First-principles data

Calculations on In2AgAu5O4 (Pm) with PW91 (remark: doubtful: it includes the strain energy of another functional's geometry) yield a mixing energy relative to InAu₃O₂ and InAg₃O₂ in the Pmma structure of -6.245 meV per atom.
Calculations on v(Hf)[0] in HfMo₂ (Fd3̄m) (simulation box of 24 atoms) with DFT (r2SCAN) yield a DOS within ~0.4 eV of EF of 0.758 states/eV per atom.
With DFT (PBEsol), we obtain for a monoclinic GaInO₃(100) slab (C2/m) (6.4 Å thick) an electron affinity (EA) of 4.9 eV.
With DFT (PBEsol), we obtain for Se(S) (next to 1 Pt and 2 Sn) in a sheet of Pt₂S₆Sn (1 out of 18) a calculated maximum gap around the Fermi energy of 1.369 eV and a calculated energy of the lowest unoccupied state relative to the highest occupied state of 1.369 eV.
With DFT (PBE), we obtain for an AgS(010) slab (C2/c) (8.5 Å thick) a calculated Eg of 0.0 eV.
Calculations on Mo(V) in CoTe₄V (P6̄m2) (1 out of 4) with rev-vdW-DF2 yield a DOS within ~0.4 eV of EF of 0.685 states/eV per atom, a spin polarization ratio near the Fermi energy of -9.28 %, a M_tot per cell of 1.634 μ_B and a maximum spin magnetic moment on a single atom of 0.553 μ_B.
Calculations on Sb(Hg) (next to 4 Te) in Cd₂Hg₂SeTe₃ (R3m) (1 out of 8) with DFT (r2SCAN) yield a unit cell dimension a of 4.596 Å, a c lattice constant of 45.28 Å, an average of the 4 shortest interatomic distances from the doping site of 2.999 Å and a per-atom volume change ΔV/V0 of 1.967 %.
Calculations on Ti3Cr2MoN6 (P-6) with PET-OMat-S (machine-learned potential) yield an E_f of -0.9 eV/atom.
Calculations on MgSSeZn (Cm) with DFT (PBE) yield a volume per atom of 23 Å³ per atom.
Calculations on the (100) surface of GeSiO4 (Cmmm) (12.3 Å film) with DFT (PBE) yield an ionization potential of 8.0 eV.
Calculations on a ClFLi₂(112̄0) slab (P3m1) (7.1 Å thick) with DFT (PBE) yield a calculated minimum direct band gap of 5.606 eV.
With MACE-MPA-0 (machine-learned potential), we obtain for In substituting for Si in HfPtSi (Pnma) (1 in 8) a ΔE_sub of 2.1 eV.
With HSE06@PBE, we obtain for an isolated sheet of CdCl₂ (R3̄m) (N = 2 layers) a calculated Eg of 5.0 eV. When bulk CdCl2 (R-3m) is measured, the band gap is 6.4 eV (single crystal, near-normal-incidence reflectance).
Calculations on a Si₂VZr(100) slab (Pmn2₁) (5.5 Å thick) with DFT (LDA) yield a workfunction of 4.2 eV.
With DFT (PBEsol), we obtain for a rutile O₂V(100) slab (6.9 Å thick) a workfunction of 5.7 eV. In the lab, O2V (P21/c) shows a work function of 4.81 eV.
With DFT (PBE), we obtain for an ordered Sn₀.₅Si₀.₅C(112̄0) slab (R3m) (10.0 Å thick) a nearest-neighbor distance averaged over all atoms of 1.930 Å, a film thickness t from the outermost nuclear positions of 8.874 Å and a minimum nearest-neighbour distance of 1.817 Å.
With DFT (PBEsol), we obtain for Lu(Sc) in NaO₂Sc (I4₁/amd) (1 out of 8) a ΔE_sub of 0.1 eV.
Calculations on a N₂ScY(110) slab (P4/mmm) (21.3 Å thick) with BLYP yield an ionization potential of 3.0 eV.
Calculations on ordered InSe₀.₅S₀.₅ (R3m) with LDA (VWN) yield a calculated minimum direct band gap of 0.262 eV.
Calculations on AlGaIn₂Sb₄ (Pm) with PET-OMAD-S (machine-learned potential) yield a longitudinal wave velocity of the polycrystalline aggregate of 3.708 km/s, a transverse sound velocity vt of the polycrystalline aggregate of 1.987 km/s and an elastic-constant Debye temperature TD of 209.1 K.
With DFT (PBEsol), we obtain for an ordered Mg₀.₈Zn₀.₂O(110) slab (C2/m) (11.3 Å thick) a calculated Eg of 1.8 eV.
Calculations on the (11-20) surface of BeGeAs2 (R3m) (7.6 Å film) with DFT (r2SCAN) yield an ionization potential of 5.2 eV.
With DFT (PBE), we obtain for Al(Zn) (site 4 of 4) in CuMgO₆Zn₄ (P3m1) (Al doping level: 25%) (remark: doubtful: the cells may differ in a second way, such as a distortion that only some of them made, so their differences needn't come from the stated change) a DOS within ~0.4 eV of EF of 0.142 states/eV per atom.
With PET-OMAD-S+D3(BJ) (machine-learned potential), we obtain for Cd4SeS3 (P-43m) a Hill shear modulus of 14.66 GPa, a VRH-averaged elastic modulus E of 40.79 GPa, a mixing energy relative to CdSe and CdS in the F4̄3m structure of 3.548 meV per atom, a Poisson's ratio νH in the Hill approximation of 0.392, a longitudinal wave velocity of the polycrystalline aggregate of 3.968 km/s and a transverse sound velocity vt of the polycrystalline aggregate of 1.674 km/s.
Calculations on a CoSiV(100) slab (Pnma) (11.9 Å thick) with DFT (PBE) yield a nearest-neighbor distance averaged over all atoms of 2.338 Å, a film thickness t from the outermost nuclear positions of 11.72 Å and a minimum nearest-neighbour distance of 2.244 Å.
Calculations on a Ni₄Pd(101̄1) slab (R3̄m) (8.9 Å thick) with DFT (PBE) yield a DOS within ~0.2 eV of EF of 1.617 states/eV per atom, a spin polarization ratio near the Fermi energy of -76.11 % and a maximum spin magnetic moment on a single atom of 0.846 μ_B.
With LAK, we obtain for a LaO₃Y(112̄0) slab (P3̄m1) (7.5 Å thick) an electron affinity (EA) of 1.2 eV.
Calculations on an isolated sheet of MgO₂Pb (P4mm) (1-layer) with DFT (LDA) (remark: doubtful: it includes the strain energy of another functional's geometry) yield an E_f of -1.9 eV/atom.
With MACE-MPA-0+D3(BJ) (machine-learned potential), we obtain for S(Se)[0] in ordered MoS₁.₅Se₀.₅ (P3m1) (24-atom cell, chemical potentials of the pure elements) an E_f of -0.5 eV.
With PBEsol+D3, we obtain for a rock-salt BaSe(110) slab (Fm3̄m) (6.9 Å thick) an electron affinity (EA) of 2.6 eV. As measured, BaSe (cubic, Fm-3m) has an electron affinity of 0.95 eV (298 K).
With DFT (r2SCAN), we obtain for Hᵢ[0] in L12 CoNi₃ (simulation box of 32 atoms) a maximum host-atom displacement of 0.045 Å.
Calculations on CGeSi₂ (P4̄m2) with GFN1-xTB (tight binding) yield a bulk modulus K of 125 GPa.